compound  space group  experiment  theory  volume per atom [Å³/atom]
RbCuPu2Se4  Cmcm  -  r2SCAN+rVV10  27
SrPd3Si  P4/nmm  -  r2SCAN  19
PtVB  Cmcm  -  r2SCAN  11
Al<sub>13</sub>Pt<sub>9</sub>Sr<sub>4</sub>  P-6m2  -  r2SCAN  19
C16H10CdCl2N10S2  P-1  volume = 13.09 Å³/atom (298 K, diffraction)  r2SCAN+rVV10  12
Zr2TaRu3  Cmmm  -  r2SCAN  17
SrCuZn2F8  Cmmm  -  r2SCAN+U  13
In<sub>5</sub>Mg<sub>6</sub>Sb  P2/m  -  r2SCAN  23